First-principles data

Within Buckingham (force field), rutile titanium dioxide (+0.75% biaxial strain in the (001) plane) is found to have a min. optical phonon freq. at Γ (imag. as negative) of 155.8 cm⁻¹.
Within DFT-PBEsol, TiMo2SnS8 (C2/m) is found to have a bulk modulus B_0 of 46 GPa.
Cs₂Te₃ (#36) (+1.5% shear strain between [100] and [010]) was studied in PBE+D3(BJ), where its electron effective mass m* equals 0.45 mₑ.
ordered Ge₀.₁₂₅Si₀.₈₇₅ (#121) was studied in GFN1-xTB (tight binding), where its cell volume per atom equals 22 A^3/atom.
ZrVCN (#123) was studied in PET-MAD-S 1.6 (machine-learned potential) (remark: without LO-TO splitting), where its top zone-centre optical mode equals 616 cm⁻¹.
Within DFT-PBEsol, Nb₂WMo₂ (#166) (-1% biaxial strain in the (0001) plane) (remark: doubtful) is found to have an energy relative to the unstrained structure of 3.860 meV per atom.
In2GaPAs2 (Imm2) was studied in MACE-MPA-0 (machine-learned potential), where its θ_D from elastic constants equals 252.8 K.
β-sodium disulfide (+1% uniaxial strain along [0001]) was studied in CHGNet 0.3.0 (machine-learned potential), where its cell volume per atom equals 23 A^3/atom. When unstrained NaS (R-3m) is measured, the volume is 26.23 Å³/atom (diffraction).
simple cubic silicon (+2% biaxial strain in the (111) plane) was studied in GFN1-xTB (tight binding), where its DOS within ~0.2 eV of E_F equals 0.648 states/eV per atom, its average band velocity magnitude at E_F equals 7.901 10⁵ m/s, its energy relative to the unstrained structure equals 9.487 meV per atom and its mean in-plane normal stress in the tension-positive convention equals 4.069 GPa.
Within DFT-PBE, bcc Fe (Im-3m) is found to have a bulk modulus B_0 of 193 GPa. Experiment gives it a bulk modulus of 168.3 GPa (bcc).
SnZn3O4 (P3m1) was studied in DFT-PBE (remark: doubtful: it includes the strain energy of another functional's geometry), where its ΔE_f equals -1.4 eV per atom.
NaLiMg₂F₆ (#38) (at 10 GPa) was studied in DFT (LDA), where its direction-averaged hole mass m_h (harmonic mean) equals 2.158 mₑ.
Within DFT-r2SCAN, Cd₃Zn₂S₃Se₂ (#8) is found to have a cell volume per atom of 24 A^3/atom.
Ag₂MnV₃O₈ (#159) was studied in DFT-r2SCAN, where its calculated k-mesh bandgap (can be wider than the actual bandgap, values under 0.1 eV given as 0) equals 0.63 eV.
Within DFT-PBE, NbSeF₂ (#123) is found to have a single-crystal elastic constant C13 of 18.57 GPa, a single-crystal elastic constant C33 of 281.6 GPa, a single-crystal elastic constant C44 of 25.11 GPa, a Poisson's ratio (Hill) of 0.310, a longitudinal wave speed c_L in a polycrystal of 5.922 km s⁻¹ and a transverse sound velocity v_t of the polycrystalline aggregate of 3.108 km s⁻¹.
Within PET-OMAD-S (machine-learned potential), a sheet of GaSe (+0.5% uniaxial strain along a shortest lattice vector) is found to have an energy relative to the unstrained structure of 0.138 meV per atom and a σ_2D (uniaxial, tensile positive) of 0.306 N/m.
Within vdW-DF-cx, ordered Mg₀.₆Zn₀.₄O (#166) is found to have a direction-averaged hole mass m_h (harmonic mean) of 1.114 mₑ.
Within DFT-PBE, HfW₃Si₃Ge (#6) (on the lattice of HfTi3Si3Ge) is found to have a calculated band gap E_g of 0.0 eV.
Within DFT-PBEsol, IrO2 (P42/mnm) (-4.5% uniaxial strain along [001]) is found to have a DOS within ~0.2 eV of E_F of 0.476 states/eV per atom, an energy relative to the unstrained structure of 33.13 meV per atom and an axial stress under uniaxial loading (tensile positive) of -20.97 GPa.
ordered W₀.₇₅Mo₀.₂₅Se₂ (#25) (+1.5% biaxial strain in the (010) plane, other dimensions held) was studied in r²SCAN+rVV10, where its calculated minimum direct band gap equals 1.280 eV.
A 2D slab of indium monoselenide was studied in MACE-MPA-0 (machine-learned potential), where its ΔE_f equals -0.5 eV per atom.
ZrTi5N6 (C2/m) was studied in PET-OMAD-S (machine-learned potential), where its cell volume per atom equals 10 A^3/atom.
WCr₃O₈ (#6) (-1.5% biaxial strain in the (001) plane, other dimensions held) was studied in DFT-PBE, where its calculated band gap E_g equals 0.0 eV.
HfZrTi2Se8 (C222) was studied in SevenNet-l3i5+D3(BJ) (machine-learned potential) (remark: doubtful: it relaxed to a cell whose proportions differ from the given one's by over 8%), where its min. optical phonon freq. at Γ (imag. as negative) equals -86.15 cm⁻¹.
KLaIrO₄ (#107) was studied in SevenNet-l3i5 (machine-learned potential), where its cell volume per atom equals 14 A^3/atom.
ordered Zr₀.₂₅Ti₀.₇₅O₂ (#65) (+3% shear strain between [100] and [010]) was studied in DFT (LDA), where its average nearest-neighbor distance equals 1.945 Å, its shortest O–neighbor distance in the first coordination shell equals 1.918 Å and its longest O–neighbour distance in the first coordination sphere equals 2.060 Å.
CdPbSn (Fmmm) was studied in LDA (VWN), where its DOS within ~0.2 eV of E_F equals 0.445 states/eV per atom.
Within DFT-PBE, HfWO₄ (#7) is found to have a cell volume per atom of 11 A^3/atom.
Within DFT-PBE, Y₂Fe₃SiGe₄ (#15) is found to have a net spin moment of 0.0 Bohr magnetons per atom.
NaLiTa₂O₆ (#155) (+1.5% uniaxial strain along [1-100]) was studied in DFT-PBE (remark: doubtful), where its electron effective mass m* equals 0.57 mₑ.
Within MACE-MPA-0 (machine-learned potential), MnFe₂NiGe₂ (#156) is found to have a bulk modulus B_0 of 129 GPa.
Within DFT-PBEsol, NiAs-type chromium antimonide (#194) (no spin) is found to have a ρ_0λ along c of 7.160 10⁻¹⁶ Ω m² and a ΔE vs. ferromagnetic start of 269.6 meV per Cr atom.